Calculations on wurtzite aluminium antimonide in P63mc, #186 (-2.4% biaxial strain in the (11-20) plane) with GGA-PBE (remark: without LO-TO splitting) yield an ω_max(Γ) of 327 cm-1. In the lab, unstrained AlSb (F-43m) shows a highest zone-centre phonon of 319 cm⁻¹ (infrared reststrahlen reflectivity).
With optB86b-vdW, we obtain for rhombohedral Ag2TaNbO6 in R3, #146 (+3% biaxial strain in the (0001) plane) a theoretical band-gap energy of 1.93 eV.